PET-OMat-S (machine-learned potential) gives ordered AgCl0.5Br0.5 (Amm2) (remark: doubtful: it relaxed to a cell whose proportions differ from the given one's by over 8%) a volume per atom of 24.1 Å3/atom.
DFT-LDA gives Sb2WO6 (Aea2) (-2% biaxial strain in the (001) plane) a distance from W to its farthest first-shell neighbor of 2.039 angstrom and a perpendicular strain ε_⊥ along the (001) normal of 1.326 %.
PET-MAD-S 1.6 (machine-learned potential) predicts that In2NP (P3m1) has a formation enthalpy of -0.07 eV atom⁻¹.
MS2 predicts that MnSe (manganese selenide) (P63/mmc) (with the lattice vectors of MnTe) has a net magnetic moment μ of 2.49 μB per atom.
SevenNet-0 (machine-learned potential) gives NbSiC2 (P3m1) (remark: without LO-TO splitting) a maximum zone-center phonon frequency (no LO-TO splitting) of 795 1/cm.
SevenNet-l3i5 (machine-learned potential) gives PbRuO3S (Amm2) a volume per atom of 15.4 Å3/atom.
HSE06@PBE gives InAl2As3 (C222) a calculated band gap E_g of 1.82 eV.
DFT-LDA predicts that GaBC (P-6m2) (with the lattice vectors of AlBC) has a N(E) within ~0.2 eV of E_F of 0.183 states/eV per atom and an average Fermi velocity of 10.95 10⁵ m/s.
GGA-PBEsol predicts that HfWO5 (C2) has an effective mass of electrons of 1.97 m_e.
PBE+D3(BJ) gives ordered AlTe0.5Se0.25S0.25 (P3m1) an effective mass of electrons of 0.46 m_e.
rev-vdW-DF2 gives 2H-PbI2 (P-3m1) (+3% biaxial strain in the (0001) plane, other dimensions held) a wavenumber of the lowest-lying optical phonon at the Brillouin zone centre (negative if imaginary) of 52.83 1/cm.
GGA-PBEsol predicts that ordered PbZr0.5Ti0.5O3 (P4mm) (-1.2% biaxial strain parallel to (110)) has a perpendicular strain ε_⊥ along the (110) normal of 0.886 %.
GGA-PBEsol predicts that BNO4 (I-4) has a formation enthalpy of -0.89 eV atom⁻¹.
r²SCAN+SOC gives TiMo2SnSe8 (C2/m) a N(E) within ~0.4 eV of E_F of 0.469 states/eV per atom.
GGA-PBE predicts that RhCuAl2 (P4mm) has a unit cell dimension a of 3.260 angstrom, a length of lattice vector c of 5.277 angstrom, a crystal density of 6.528 g cm⁻³, a ⟨d_NN⟩ of 2.534 angstrom, a shortest bond length from Cu to its first coordination sphere of 2.533 angstrom and a distance from Cu to its farthest first-shell neighbor of 2.788 angstrom.
PBE+D3(BJ) gives TaMoS2Se2 (P3m1) (+2.25% shear, axes [1-100] and [11-20]) a N(E) within ~0.2 eV of E_F of 0.431 states/eV per atom, a strain-induced change in total energy of 2.140 meV per atom and a tangential stress of 1.551 GPa.
WC predicts that AuNiBi2 intermetallic (P-3m1) (with the lattice vectors of PdNiBi2) has a N(E) within ~0.2 eV of E_F of 0.429 states/eV per atom and an average Fermi velocity of 6.822 10⁵ m/s.
GGA-PBEsol predicts that wurtzite CdTe (P63mc) has a crystal density of 5.884 g cm⁻³, a ⟨d_NN⟩ of 2.801 angstrom, a unit cell dimension a of 4.569 angstrom, a length of lattice vector c of 7.494 angstrom and an average Te-site bond length (4 nearest neighbors) of 2.802 angstrom. Experimentally, CdTe (P63mc) has a density of 5.9 g/cm³ (wurtzite, 300 K) and a = 4.57, c = 7.47 Å (hexagonal).
GGA-PBE predicts that TaVSe2 (tantalum vanadium selenide) (R-3m) (with the lattice vectors of TaVS2) has a N(E) within ~0.2 eV of E_F of 1.020 states/eV per atom and an average Fermi velocity of 3.590 10⁵ m/s.
GGA-PBE predicts that delta-NbN has a N(E) within ~0.2 eV of E_F of 0.456 states/eV per atom, an average Fermi velocity of 8.639 10⁵ m/s, an isotropic shear modulus μ (Hill approximation) of 124.2 GPa, a Young's modulus (Voigt–Reuss–Hill average) of 328.7 GPa, an elastic constant C11 of 645.1 GPa and an elastic constant C12 of 141.6 GPa. In experiments on it, the shear modulus is 165 GPa (Voigt average of elastic constants measured by neutron scattering), the Young's modulus is 360 GPa (cubic, 298 K), the C11 is 608 GPa (295 K, neutron scattering) and the C12 is 134 GPa (295 K, neutron scattering).
GGA-PBE gives Sr2MnSi3 (Pnnm) a formation enthalpy of -0.26 eV atom⁻¹.
GGA-PBE gives rhombohedral LaFeO3 (remark: doubtful) a calculated lowest direct bandgap of 0.912 eV.
PET-OMat-S (machine-learned potential) gives MoNbN2 (molybdenum niobium nitride) (P-6m2) (-0.8% uniaxial strain parallel to [0001]) a volume per atom of 10.4 Å3/atom.
r2SCAN meta-GGA gives WNbIrPt intermetallic (Pmm2) (with the lattice vectors of WMoIrPt) a N(E) within ~0.2 eV of E_F of 0.636 states/eV per atom and an average Fermi velocity of 4.717 10⁵ m/s.
GGA-PBEsol predicts that CsTlCl2 (cesium thallium chloride) (P-3m1) (with the lattice vectors of CsTlBr2) (remark: without LO-TO splitting) has a maximum zone-center phonon frequency (no LO-TO splitting) of 126 1/cm.
GGA-PBEsol predicts that ordered Sn0.5Ge2Si0.5N4 (Pm) has an effective mass of electrons of 0.26 m_e.
GGA-PBE predicts that hcp Co (-3% biaxial strain parallel to (0001)) has a unit cell dimension a of 2.413 angstrom, a length of lattice vector c of 4.097 angstrom, a crystal density of 9.471 g cm⁻³, a ⟨d_NN⟩ of 2.413 angstrom, a shortest bond length from Co to its first coordination sphere of 2.413 angstrom and a distance from Co to its farthest first-shell neighbor of 2.478 angstrom. When unstrained Co (hcp, P63/mmc) is measured, a = 2.51, c = 4.07 Å. When unstrained Co (α, hcp, P63/mmc) is measured, the density is 8.9 g/cm³ (293 K).
GGA-PBE predicts that HfWN2 (hafnium tungsten nitride) (P-6) (-0.75% biaxial strain parallel to (0001)) has a unit cell dimension a of 5.214 angstrom, a length of lattice vector c of 5.878 angstrom, a crystal density of 14.05 g cm⁻³, a ⟨d_NN⟩ of 2.093 angstrom, a shortest bond length from N to its first coordination sphere of 2.008 angstrom and a distance from N to its farthest first-shell neighbor of 2.217 angstrom.
GGA-PBE predicts that Mg3ZnCd2S3Se3 (Cm) (+1.5% uniaxial strain along [010]) has an effective mass of electrons of 0.16 m_e.
MACE-MPA-0 (machine-learned potential) predicts that B20 OsSi (+2% biaxial strain parallel to (111)) has a wavenumber of the lowest-lying optical phonon at the Brillouin zone centre (negative if imaginary) of 112.0 1/cm.
HSE06@PBE gives KLuS2 (R-3m) (at 1 GPa) a calculated band gap E_g of 3.37 eV. Measurements on KLuS2 (R-3m) find an optical gap of 4.03 eV (at room temperature, by photoluminescence excitation, on Eu-doped single-crystalline platelets).
GGA-PBE predicts that PbHg2S2Se (P3m1) (remark: doubtful: the gap is so narrow that the bands may be inverted) has a m_h* (harmonic average over directions) of 0.201 m_e.